Calculations on Sr4InGa3 (space group Pmm2) with DFT-r2SCAN yield a G-modulus of 17.7 GPa, an elastic modulus of 44.5 GPa, a Poisson ratio of 0.26, a mass density of 4.29 g/cm³, an inverse volume compressibility of 30.5 GPa and an A_U of 0.51.
With DFT-r2SCAN, we obtain for Ti4NbMn (space group C2/m) a G-modulus of 56.5 GPa, an elastic modulus of 150 GPa, a Poisson ratio of 0.33, a mass density of 5.92 g/cm³, an inverse volume compressibility of 144 GPa and an A_U of 0.28.
Calculations on Y4Pd3Pt (space group Pm) with DFT-r2SCAN yield a G-modulus of 29.7 GPa, an elastic modulus of 80.7 GPa, a Poisson ratio of 0.36, a mass density of 8.14 g/cm³, an inverse volume compressibility of 92.9 GPa and an A_U of 0.50.
Calculations on TaIrAl (space group P-62m) with DFT-r2SCAN yield a G-modulus of 104 GPa, an elastic modulus of 272 GPa, a Poisson ratio of 0.31, a mass density of 14.3 g/cm³, an inverse volume compressibility of 235 GPa and an A_U of 0.12.
With r2SCAN+U+rVV10, we obtain for MgMn5FeO12 (space group P1) a G-modulus of 53.2 GPa, an elastic modulus of 133 GPa, a Poisson ratio of 0.25, a mass density of 4.47 g/cm³, an inverse volume compressibility of 65.7 GPa and an A_U of 5.8.
Calculations on SrZn4 (space group Cmcm) with DFT-r2SCAN yield a G-modulus of 24.4 GPa, an elastic modulus of 63.8 GPa, a Poisson ratio of 0.31, a mass density of 5.79 g/cm³, an inverse volume compressibility of 55.5 GPa and an A_U of 0.95.
Calculations on Rh2PtGe4 (space group C2/m) with DFT-r2SCAN yield a G-modulus of 66.6 GPa, an elastic modulus of 173 GPa, a Poisson ratio of 0.30, a mass density of 9.99 g/cm³, an inverse volume compressibility of 135 GPa and an A_U of 1.3.
With r2SCAN+rVV10, we obtain for C10H12BrNO3S (space group P21) a G-modulus of 4.0 GPa, an elastic modulus of 10.7 GPa, a Poisson ratio of 0.35, a mass density of 1.80 g/cm³, an inverse volume compressibility of 11.4 GPa and an A_U of 2.6.
With DFT-r2SCAN, we obtain for Zr4Au2In5 (space group P2/m) a G-modulus of 53.1 GPa, an elastic modulus of 136 GPa, a Poisson ratio of 0.28, a mass density of 9.42 g/cm³, an inverse volume compressibility of 103 GPa and an A_U of 0.09.
With DFT-r2SCAN, we obtain for Ti2Rh2Cu2InAl (space group P-4m2) a G-modulus of 49.3 GPa, an elastic modulus of 135 GPa, a Poisson ratio of 0.37, a mass density of 8.12 g/cm³, an inverse volume compressibility of 168 GPa and an A_U of 1.8.
With DFT-r2SCAN, we obtain for η-Mn3N2 a G-modulus of 93.0 GPa, an elastic modulus of 228 GPa, a Poisson ratio of 0.23, a mass density of 6.05 g/cm³, an inverse volume compressibility of 137 GPa and an A_U of 0.42.
With DFT-r2SCAN, we obtain for Ba3YSn2O9 (space group P-3m1) a G-modulus of 74.6 GPa, an elastic modulus of 189 GPa, a Poisson ratio of 0.27, a mass density of 6.47 g/cm³, an inverse volume compressibility of 138 GPa and an A_U of 0.16.
Calculations on ZnZr8N4 (space group I4/m) with DFT-r2SCAN yield a G-modulus of 70.3 GPa, an elastic modulus of 182 GPa, a Poisson ratio of 0.29, a mass density of 6.71 g/cm³, an inverse volume compressibility of 145 GPa and an A_U of 2.7.
With DFT-r2SCAN, we obtain for shandite Rh3Sn2S2 (space group R-3m) a G-modulus of 55.1 GPa, an elastic modulus of 143 GPa, a Poisson ratio of 0.30, a mass density of 8.14 g/cm³, an inverse volume compressibility of 118 GPa and an A_U of 0.16. Experimentally, it has a density of 8.243 g/cm³ (trigonal, X-ray density).
Calculations on V3W3Al2 (space group Pmm2) with DFT-r2SCAN yield a G-modulus of 97.2 GPa, an elastic modulus of 254 GPa, a Poisson ratio of 0.31, a mass density of 10.8 g/cm³, an inverse volume compressibility of 219 GPa and an A_U of 0.43.
With DFT-r2SCAN, we obtain for MnCuAs (space group Pnma) a G-modulus of 36.5 GPa, an elastic modulus of 96.9 GPa, a Poisson ratio of 0.33, a mass density of 7.06 g/cm³, an inverse volume compressibility of 93.3 GPa and an A_U of 0.50.
Calculations on ZnIn2 (space group I4/mcm) with DFT-r2SCAN yield a G-modulus of 9.7 GPa, an elastic modulus of 27.4 GPa, a Poisson ratio of 0.41, a mass density of 7.39 g/cm³, an inverse volume compressibility of 49.2 GPa and an A_U of 0.32.
Calculations on AlHf3N2 (space group P6_3/mmc) with DFT-r2SCAN yield a G-modulus of 140 GPa, an elastic modulus of 338 GPa, a Poisson ratio of 0.21, a mass density of 11.5 g/cm³, an inverse volume compressibility of 192 GPa and an A_U of 0.06.
With DFT-r2SCAN, we obtain for A15 Cr3Si a G-modulus of 160 GPa, an elastic modulus of 352 GPa, a Poisson ratio of 0.10, a mass density of 6.67 g/cm³, an inverse volume compressibility of 147 GPa and an A_U of 0.04. Measurements on it find a shear modulus of 137 GPa, a Young's modulus of 342 GPa (single crystal, Voigt-Reuss mean of ultrasonic elastic constants), a Poisson's ratio of 0.286 and a density of 6.4 g/cm³.
With DFT-r2SCAN, we obtain for GdYCu2O4 (space group P-3m1) a G-modulus of 34.1 GPa, an elastic modulus of 93.7 GPa, a Poisson ratio of 0.38, a mass density of 5.80 g/cm³, an inverse volume compressibility of 122 GPa and an A_U of 3.7.
With DFT-r2SCAN, we obtain for Cr2OSe (space group P2_1/m) a G-modulus of 25.2 GPa, an elastic modulus of 69.1 GPa, a Poisson ratio of 0.37, a mass density of 5.39 g/cm³, an inverse volume compressibility of 82.0 GPa and an A_U of 4.5.
With r2SCAN+rVV10, we obtain for SrLa4Te5 (space group I4/mmm) a G-modulus of 24.8 GPa, an elastic modulus of 64.7 GPa, a Poisson ratio of 0.30, a mass density of 6.22 g/cm³, an inverse volume compressibility of 55.2 GPa and an A_U of 4.5.
With DFT-r2SCAN, we obtain for KEuP3O9 (space group P-6c2) a G-modulus of 11.9 GPa, an elastic modulus of 32.6 GPa, a Poisson ratio of 0.37, a mass density of 3.19 g/cm³, an inverse volume compressibility of 40.4 GPa and an A_U of 0.56.
With DFT-r2SCAN, we obtain for Y2Ta2C3 (space group C2/m) a G-modulus of 91.4 GPa, an elastic modulus of 229 GPa, a Poisson ratio of 0.25, a mass density of 8.72 g/cm³, an inverse volume compressibility of 154 GPa and an A_U of 0.17.
With r2SCAN+rVV10, we obtain for C18H20Li2O12 (space group P-1) a G-modulus of 7.8 GPa, an elastic modulus of 20.3 GPa, a Poisson ratio of 0.30, a mass density of 1.60 g/cm³, an inverse volume compressibility of 13.2 GPa and an A_U of 11.
With DFT-r2SCAN, we obtain for Te2SO4F6 (space group P2_12_12_1) a G-modulus of 6.9 GPa, an elastic modulus of 17.7 GPa, a Poisson ratio of 0.29, a mass density of 3.89 g/cm³, an inverse volume compressibility of 13.2 GPa and an A_U of 0.37.
Calculations on MnNi5Ga2 (space group I4/mmm) with DFT-r2SCAN yield a G-modulus of 75.4 GPa, an elastic modulus of 198 GPa, a Poisson ratio of 0.31, a mass density of 8.74 g/cm³, an inverse volume compressibility of 177 GPa and an A_U of 2.1.
With DFT-r2SCAN, we obtain for CaAg2P4O12 (space group P4/nbm) a G-modulus of 30.8 GPa, an elastic modulus of 82.2 GPa, a Poisson ratio of 0.33, a mass density of 3.93 g/cm³, an inverse volume compressibility of 82.9 GPa and an A_U of 0.64.
With DFT-r2SCAN, we obtain for YSc3(BO3)4 (space group P-1) a G-modulus of 76.8 GPa, an elastic modulus of 200 GPa, a Poisson ratio of 0.30, a mass density of 3.64 g/cm³, an inverse volume compressibility of 162 GPa and an A_U of 0.84.
With DFT-r2SCAN, we obtain for BaSrBi2O6 (space group P2_1) a G-modulus of 50.5 GPa, an elastic modulus of 132 GPa, a Poisson ratio of 0.31, a mass density of 7.63 g/cm³, an inverse volume compressibility of 113 GPa and an A_U of 0.14.
Calculations on Sc6Sn2CN (space group P4/mmm) with DFT-r2SCAN yield a G-modulus of 86.6 GPa, an elastic modulus of 206 GPa, a Poisson ratio of 0.19, a mass density of 4.91 g/cm³, an inverse volume compressibility of 112 GPa and an A_U of 0.01.
With DFT-r2SCAN, we obtain for ScMn2Pd5 (space group I4/mmm) a G-modulus of 63.9 GPa, an elastic modulus of 168 GPa, a Poisson ratio of 0.31, a mass density of 9.34 g/cm³, an inverse volume compressibility of 149 GPa and an A_U of 0.80.